First-principles data

Task: estimate the DFT-PBEsol result for B2 CoAl (space group Pm-3m).
Answer: bulk modulus B_0 196 GPa
Experimentally, it has a bulk modulus of 162 GPa (CsCl type).

Q: What does PET-OMat-S (machine-learned potential) give for trigonal Au5Pd3Sn8 (space group P-3m1)?
A: The bulk modulus B_0 is 77 GPa.

Task: estimate the DFT-PBE result for hexagonal niobium monophosphide (space group P-6m2).
Answer: bulk modulus B_0 186 GPa
Experiment gives NbP (I41md) a bulk modulus of 207 GPa (synchrotron XRD in a diamond anvil cell).

Q: What does SevenNet-0 (machine-learned potential) give for cubic TiAg3 (space group Pm-3m)?
A: The bulk modulus B_0 is 91 GPa.

Q: What does MACE-MPA-0 (machine-learned potential) give for orthorhombic Ge2N2O (space group Cmc2_1)?
A: The bulk modulus B_0 is 81 GPa.

Task: estimate the DFT (LDA) result for rock-salt ScS (space group Fm-3m).
Answer: bulk modulus B_0 124 GPa

Task: estimate the SevenNet-0 (machine-learned potential) result for tetragonal Mn2CuZn (space group P4/mmm).
Answer: bulk modulus B_0 67 GPa

Q: What does SevenNet-l3i5 (machine-learned potential) give for tetragonal Zn2TaNb3Ge4Sb2 (space group I4mm)?
A: The bulk modulus B_0 is 135 GPa.

Task: estimate the DFT-r2SCAN result for Lu3InN4 (space group I4/mmm).
Answer: bulk modulus B_0 184 GPa

Task: estimate the DFT-PBEsol result for Nb (space group Im-3m).
Answer: bulk modulus B_0 183 GPa
As measured, it has a bulk modulus of 174.9 GPa (polycrystal, ultrasonic interferometry).

Task: estimate the DFT (LDA) result for orthorhombic In3GaAs3Sb (space group Amm2).
Answer: bulk modulus B_0 56 GPa

Q: What does SevenNet-0 (machine-learned potential) give for Cd3In2O6 (space group R3m)?
A: The bulk modulus B_0 is 110 GPa.

Task: estimate the PET-OMat-S (machine-learned potential) result for rhombohedral silver chromium disulfide (space group R3m).
Answer: bulk modulus B_0 74 GPa

Task: estimate the MACE-MPA-0 (machine-learned potential) result for monoclinic Hf2Ta3MoC6 (space group Cm).
Answer: bulk modulus B_0 337 GPa

Task: estimate the DFT-PBEsol result for antifluorite dimagnesium stannide (space group Fm-3m) (same cell size and shape as Mg2Pb).
Answer: bulk modulus B_0 37 GPa
Experimentally, unstrained Mg2Sn (Fm-3m) has a bulk modulus of 41.3 GPa (single crystal, from measured single-crystal elastic constants).

Q: What does DFT-PBEsol give for LuIn2Al (space group P4/mmm) (on the lattice of LuIn2Ga)?
A: The bulk modulus B_0 is 70 GPa.